{"compound": "Al₂Ga₃InSb₆", "space_group": "P3m1", "method": "DFT (PBEsol)", "lattice parameter along the a axis [Å]": 4.385, "c [Å]": 21.52}
{"compound": "AlBN2", "space_group": "P-6m2", "method": "rVV10", "lattice parameter along the a axis [Å]": 2.887, "c [Å]": 6.540, "D_calc [g cm⁻³]": 2.315, "average nearest-neighbor distance [Å]": 1.667, "average distance from N to its 3 nearest neighbors [Å]": 1.667}
{"compound": "pyrite-type platinum dibismuthide", "space_group": "Pa-3", "method": "DFT (PBEsol)", "lattice parameter along the a axis [Å]": 6.722, "experiment": "a = 6.695 Å (quoted from Wallbaum)"}
{"compound": "NbO₆Pb₂Ti", "space_group": "P4/mmm", "method": "DFT (PBEsol)", "lattice parameter along the a axis [Å]": 3.985, "c [Å]": 7.962}
{"compound": "HfN₆NbTi₂Zr₂", "space_group": "Pm", "system": "vanadium atom occupying a zirconium lattice site (site 1 of 2), 1 in 4", "method": "DFT (PBEsol)", "lattice parameter along the a axis [Å]": 4.384, "unit-cell parameter b [Å]": 4.383, "c [Å]": 6.912, "average bond length at the dopant site (6 nearest neighbors) [Å]": 2.143, "atomic volume change ΔΩ/Ω0 [%]": -2.606}
{"compound": "ordered TaWSe₃.₅Te₀.₅", "space_group": "P1", "method": "r2SCAN+D3(BJ)", "lattice parameter along the a axis [Å]": 3.404, "unit-cell parameter b [Å]": 5.885, "c [Å]": 13.60}
{"compound": "ordered Si₀.₅Ge₀.₅", "space_group": "Iba2", "system": "As_Ge, 1 in 16", "method": "DFT (PBE)", "lattice parameter along the a axis [Å]": 6.849, "unit-cell parameter b [Å]": 6.852, "c [Å]": 6.841, "average bond length at the dopant site (4 nearest neighbors) [Å]": 2.498, "atomic volume change ΔΩ/Ω0 [%]": 0.210}
{"compound": "rhombohedral barium titanate", "space_group": "R3m", "method": "DFT (PBEsol)", "lattice parameter along the a axis [Å]": 5.635, "c [Å]": 6.922, "D_calc [g cm⁻³]": 6.102, "average nearest-neighbor distance [Å]": 2.064, "average distance from Ba to its 12 nearest neighbors [Å]": 2.822, "experiment": "a = 5.655, c = 6.953 Å (diffraction); BaTiO3 (phase II): density = 6.02 g/cm³ (calculated density, as from X-ray cell)"}